{"formula": "LaO", "sg": "Fm-3m", "case": "(110) surface, 9.0 Å film", "xc": "PBE+D3", "workfunction [eV]": 2.36}
{"formula": "HfWO4 (010)", "sg": "Cmmm, no. 65", "case": "3.5 Å slab", "xc": "DFT-PBE", "average nearest-neighbour interatomic distance [Å]": 2.001, "film thickness measured between the outermost atomic centers [Å]": 2.457, "minimum interatomic distance [Å]": 1.963}
{"formula": "Sn3Si8Ge", "sg": "P31m, no. 157", "case": "neutral germanium on the silicon site (Ge_Si) (next to 1 Ge, 2 Si and 1 Sn), 36-site supercell", "xc": "hybrid DFT (HSE06)", "theoretical largest energy gap near the Fermi level [eV]": 0.361, "theoretical HOMO-LUMO gap [eV]": 0.361}
{"formula": "ZrN", "sg": "I4/mmm, no. 139", "case": "neutral zirconium vacancy (V_Zr), 32-atom supercell at -3% equibiaxial strain parallel to (001), Zr-rich growth conditions", "xc": "DFT-PBE", "E_form [eV]": 2.67}
{"formula": "anti-NiAs-type NbN (10-10)", "case": "10.2 Å slab", "xc": "PET-OMat-S (machine-learned potential)", "surface energy per unit area [J/m2]": 1.76}
{"formula": "Rh3Al (0001)", "sg": "P6_3/mmc, no. 194", "case": "6.5 Å slab", "xc": "DFT (LDA)", "workfunction [eV]": 5.01}
{"formula": "MgCdZn2S4 (11-20)", "sg": "R3m, no. 160", "case": "9.8 Å slab", "xc": "DFT-PBEsol", "ionization energy [eV]": 6.03}
{"formula": "K3B2Ta2NbO12", "sg": "Amm2, no. 38", "xc": "DFT-PBE", "remark": "doubtful: it includes the strain energy of another functional's geometry", "ΔEf [eV atom⁻¹]": -2.59}
{"formula": "GeSi5", "sg": "C2/m, no. 12", "xc": "DFT-PBEsol", "lattice parameter a [Å]": 6.679, "unit cell dimension b [Å]": 11.57, "unit cell dimension c [Å]": 6.371}
{"formula": "alpha-quartz SiO2 (0001)", "sg": "P3_221, no. 154", "case": "9.1 Å slab", "xc": "DFT-PBE", "ionization energy [eV]": 8.33, "measured": "SiO2 (amorphous): ionisation energy = 9.4 eV"}
{"formula": "rock-salt SnSe", "sg": "Fm-3m", "case": "neutral O interstitial, 32-atom cell, from the pure elements", "xc": "MACE-MPA-0 (machine-learned potential)", "E_form [eV]": -1.23}
{"formula": "Mg4Zn3O7", "sg": "C2/m, no. 12", "xc": "r2SCAN+rVV10", "ΔEf [eV atom⁻¹]": -2.41}
{"formula": "CuAu-I GaAlAs2", "xc": "GW (G₀W₀@PBE)", "theoretical electronic band gap [eV]": 1.70}
{"formula": "Mg2SnSiO6", "sg": "R3, no. 146", "case": "aluminum-on-silicon substitution (Al_Si), site fraction 1/4", "xc": "DFT-PBE", "substitutional energy [eV]": 1.53}
{"formula": "Ge2SiC (100)", "sg": "Pmn2_1, no. 31", "case": "6.2 Å slab", "xc": "DFT-PBEsol", "workfunction [eV]": 4.44}
{"formula": "beta-Ge3N4", "sg": "P63/m", "case": "neutral N vacancy (site 2 of 2), 28-atom cell", "xc": "DFT-PBE", "theoretical largest energy gap near the Fermi level [eV]": 1.297, "theoretical HOMO-LUMO gap [eV]": 0.000}
{"formula": "Sn2GeSe6", "case": "two-dimensional structure", "xc": "DFT-PBE", "ionization energy [eV]": 5.77}
{"formula": "LaY2AlO6", "sg": "R3", "xc": "PW91", "remark": "doubtful: it includes the strain energy of another functional's geometry", "ΔEf [eV atom⁻¹]": -3.35}
{"formula": "Co4Pd3", "case": "(100) film, about 10 Å thick ({211} on the underlying cubic axes), with Ni for the outermost Pd", "xc": "DFT (LDA)", "magnetization M [μB/atom]": 1.18}
{"formula": "In2Al5", "sg": "R-3m", "xc": "DFT-PBE", "mean atomic volume [Å³/atom]": 19.8}
{"formula": "osbornite (TiN)", "case": "(110) surface plane, 7.5 Å slab", "xc": "rVV10", "electronic density of states near the Fermi level (within about 0.2 eV) [states/eV per atom]": 0.545}
{"formula": "CsI3 (001)", "sg": "Pnma, no. 62", "case": "15.1 Å slab", "xc": "DFT (LDA)", "ionization energy [eV]": 6.14}
{"formula": "TaS2", "sg": "R-3m, no. 166", "case": "two-dimensional structure, thickness of 4 layers", "xc": "rev-vdW-DF2", "electronic density of states near the Fermi level (within about 0.2 eV) [states/eV per atom]": 0.511}
{"formula": "Fe2CoNi (100)", "sg": "I4/mmm, no. 139", "case": "5.5 Å slab", "xc": "DFT-PBE", "workfunction [eV]": 4.63}
{"formula": "TaNbW2Se8", "sg": "Pmm2", "case": "Bi substituting for Se (site 3 of 4), 1 in 16", "xc": "DFT (LDA)", "remark": "doubtful: it includes the strain energy of another functional's geometry", "substitutional energy [eV]": 1.69}
{"formula": "monoclinic AlGaO3", "sg": "C2/m", "case": "(100) surface, 5.9 Å film", "xc": "DFT-PBEsol", "theoretical electronic band gap [eV]": 3.19, "measured": "AlGaO3 (alloy, R-3c): band gap = 6.45 eV (film, XPS energy-loss onset)"}
{"formula": "GaAl4As5", "sg": "I-4", "case": "(100) surface, 18.0 Å film", "xc": "PBE+D3", "remark": "doubtful: it includes the strain energy of another functional's geometry", "surface energy per unit area [J/m2]": 1.38}
{"formula": "Si2GeSn", "sg": "P3m1, no. 156", "case": "neutral interstitial hydrogen (H_i), 32-atom supercell, referenced to the pure elements", "xc": "DFT-PBEsol", "E_form [eV]": 0.78}
{"formula": "SnSiS2Se2", "sg": "C2, no. 5", "case": "neutral silicon on the tin site (Si_Sn), +3% equibiaxial strain parallel to (001) ({110} of the underlying tetragonal lattice), 30-atom simulation cell, pure elements as reservoirs", "xc": "MS2", "remark": "doubtful: it includes the strain energy of another functional's geometry", "E_form [eV]": -0.34}
{"formula": "InCu3O2 (0001)", "sg": "R-3m, no. 166", "case": "6.5 Å slab", "xc": "RPBE", "CBM depth below vacuum [eV]": 3.62}
{"formula": "VNiF (11-20)", "sg": "R3m, no. 160", "case": "5.2 Å slab", "xc": "DFT (LDA)", "workfunction [eV]": 4.61}
{"formula": "MgAl2H8", "case": "cadmium-on-aluminum substitution (Cd_Al) in a sheet, site fraction 1/8", "xc": "hybrid DFT (HSE06)", "theoretical HOMO-LUMO gap [eV]": 2.783, "largest on-site spin moment [μ_B]": 0.328}